PBE gives NiAuCu2Sn4 in P3m1 (remark: without LO-TO splitting) an ω_max(Γ) of 236 1/cm.

rev-vdW-DF2 gives an atomically thin sheet of WMo2SnTe8 (+0.75% in-plane uniaxial strain perpendicular to the shortest lattice vector) a DOS near EF (about ±0.2 eV) of 0.466 states/eV per atom.

EAM (force field) predicts that Au3Cu2Ag3 in P-4m2, tetragonal (under biaxial strain of +3% in the (001) plane) has an E(ε) − E(0) of 7.577 meV atom⁻¹ and a mean in-plane normal stress in the tension-positive convention of 2.255 GPa.

PBE+D3(BJ) predicts that ordered W0.75Mo0.25S2 in Pmm2, orthorhombic (under biaxial strain of -0.5% in the (010) plane) has a maximum distance from W to its first-shell neighbors of 2.404 Å and a (010) out-of-plane strain of 0.169 %.

r²SCAN predicts that CsVRe2O8 in P-3m1, trigonal has a largest atomic spin magnetic moment of 2.300 Bohr magnetons.

PBEsol gives TiSnS4 in Imma, orthorhombic a maximum distance from Sn to its first-shell neighbors of 2.605 Å.

r²SCAN gives GaAl2As2Bi in P3m1 a heat of formation of -0.30 eV per atom.

PBEsol predicts that Ag2AsO3F in C2/c, monoclinic (ε_[100] = -3%, uniaxial) has a maximum distance from Ag to its first-shell neighbors of 2.772 Å and an average transverse strain of 1.750 %.

vdW-DF-cx predicts that VMoCl6 in P-31m, trigonal (cell parameters taken from VMoBr6) has a magnetic moment per atom of 0.46 μ_B/atom.

PBE gives ordered Sn0.125Si0.375Ge0.5 in I2_12_12_1, orthorhombic an energy relative to the P-4m2 ordering of -6.802 meV atom⁻¹.

PET-OMat-S (machine-learned potential) predicts that an atomically thin sheet of CoCl2 has a mean 2D Young's modulus of 32.54 N/m.

PBEsol predicts that ThPt2Si2 in I4/mmm (on the lattice of ThNi2Si2) (remark: without LO-TO splitting) has an ω_max(Γ) of 580 1/cm.

LDA gives Ta2V3Si in P6_3/mmc, hexagonal a DOS near EF (about ±0.4 eV) of 0.972 states/eV per atom.

LDA gives Sc8AlInN10 in P2/m (+4.5% biaxial strain in the (001) plane, other dimensions held) a nearest-neighbor distance averaged over all atoms of 2.236 Å, a shortest bond length from In to its first coordination sphere of 2.310 Å and a maximum distance from In to its first-shell neighbors of 2.323 Å.

PBE gives a sheet of ZrSn3S8 an a-axis lattice constant of 3.685 Å, a cell length b of 12.86 Å, a nearest-neighbor distance averaged over all atoms of 2.581 Å and a height difference Δz between the highest and lowest atoms of 3.008 Å.

r²SCAN gives TiNbMoSi6 in P2, monoclinic an a-axis lattice constant of 4.709 Å, a cell length b of 6.504 Å, a unit cell dimension c of 4.718 Å, a density of 5.364 g/cm^3, a nearest-neighbor distance averaged over all atoms of 2.534 Å and a conventional-cell β of 119.7 °.

LDA (VWN) predicts that Co2HfSi2 in I4/mmm, tetragonal (under biaxial strain of +2.4% in the (001) plane) has a DOS near EF (about ±0.2 eV) of 0.633 states/eV per atom.

SevenNet-0 (machine-learned potential) predicts that In2GaSb3 in Imm2, orthorhombic has a minimum optical phonon frequency ω_min at the Γ point (imaginary modes negative) of 45.76 1/cm.

PET-OMat-S (machine-learned potential) predicts that TaSiC2 in P3m1 (P3m1 order with 38% unlike pairs) has a V/N of 12.4 Å^3/atom.

In the lab, SiO2 (P3221) shows a volume of 12.55 Å³/atom (diffraction). LDA predicts that SiO2 in Ima2, orthorhombic has a V/N of 16.6 Å^3/atom.

PBEsol gives ordered AlTa0.5Nb0.5O4 in C2, monoclinic a reciprocal of the direction-averaged inverse hole effective mass of 1.013 m₀.

PET-OMat-S (machine-learned potential) gives ordered Cd0.5Zn0.5S0.5Se0.5 in R3m, rhombohedral (+1% biaxial strain parallel to (0001), zero out-of-plane strain) (remark: without LO-TO splitting) an ω_max(Γ) of 255 1/cm.

HSE06@PBE gives ordered Ge2.5Si0.5N4 in F-43m, cubic (under biaxial strain of -1% in the (001) plane) a calculated direct gap Eg,dir of 2.979 eV.

r2SCAN+D3(BJ) gives PtTe in R-3m a DOS near EF (about ±0.2 eV) of 0.440 states/eV per atom and a mean Fermi speed of 8.416 10⁵ m/s.